{"compound": "Ag₂CuSn", "space_group": "P3m1", "method": "MACE-MPA-0 (machine-learned potential)", "heat of formation [eV per atom]": 0.15}
{"compound": "ordered SnS₀.₆Te₀.₄", "space_group": "I4/mmm", "method": "HSEsol", "computed band gap E_g [eV]": 0.00}
{"compound": "cubic O₃W", "system": "at the lattice parameters of ReO₃", "method": "PET-MAD-S 1.6 (machine-learned potential)", "remark": "without LO-TO splitting", "top zone-centre optical mode [cm⁻¹]": 618}
{"compound": "Bi₂MnTe₄", "space_group": "R-3m", "system": "-1.5% strain applied along the [11-20] axis", "experimental value": "unstrained Bi2MnTe4 (R-3m): ordered moment = 4.04 μB (for Mn, 10 K, neutron powder diffraction)", "method": "PBE+D3(BJ)", "maximum site-projected spin moment [μB]": 4.162, "strain energy per atom [meV per atom]": 1.141, "uniaxial stress (+ tensile, − compressive) [GPa]": -0.781}
{"compound": "BrCa₂ClH₂", "space_group": "P4mm", "system": "(001)-plane biaxial strain: -1%", "method": "PBE+D3(BJ)", "computed band gap E_g [eV]": 3.97}
{"compound": "ordered In₀.₅Ga₀.₅Sb", "space_group": "P3m1", "method": "PBEsol", "V/N [Å^3/atom]": 31.6}
{"compound": "Al₂NiRh", "space_group": "P4/mmm", "method": "PBE", "remark": "without LO-TO splitting", "top zone-centre optical mode [cm⁻¹]": 385}
{"compound": "AlLa₂O₆Ru", "space_group": "R-3", "method": "r2SCAN", "density of states within about 0.2 eV of the Fermi energy [states/eV per atom]": 0.421, "spin polarization near E_F [%]": -99.82, "maximum site-projected spin moment [μB]": 0.737}
{"compound": "ordered Sn₀.₂Si₀.₈C", "space_group": "R3m", "system": "at a pressure of 12 GPa", "method": "PET-MAD-S 1.6 (machine-learned potential)", "remark": "without LO-TO splitting", "top zone-centre optical mode [cm⁻¹]": 980}
{"compound": "BrINi", "system": "sheet, at the lattice parameters of NiClI", "method": "PBE", "maximum site-projected spin moment [μB]": 1.290}
{"compound": "Pt2NI", "space_group": "P-4m2", "method": "PBEsol", "single-crystal elastic constant C44 [GPa]": -2.23}
{"compound": "C₅Ge₃Pb₄Zr₄", "space_group": "P3m1", "method": "rev-vdW-DF2", "computed band gap E_g [eV]": 0.00}
{"compound": "I₆Na₃Sc", "space_group": "Fm-3m", "system": "at a pressure of 6 GPa", "method": "PBEsol", "V/N [Å^3/atom]": 32.5}
{"compound": "siderite (FeCO3)", "space_group": "R-3c", "system": "spins alternating (10-10) planes", "method": "rVV10", "magnetic moment per atom [μ_B/atom]": 0.00}
{"compound": "AuFe₆Pt", "space_group": "P4/mmm", "method": "EAM (force field)", "remark": "without LO-TO splitting", "top zone-centre optical mode [cm⁻¹]": 243}
{"compound": "ordered CdSe₀.₅Te₀.₅", "space_group": "P3m1", "method": "PBEsol", "minimum optical phonon frequency ω_min at the Γ point (imaginary modes negative) [cm⁻¹]": 29.02}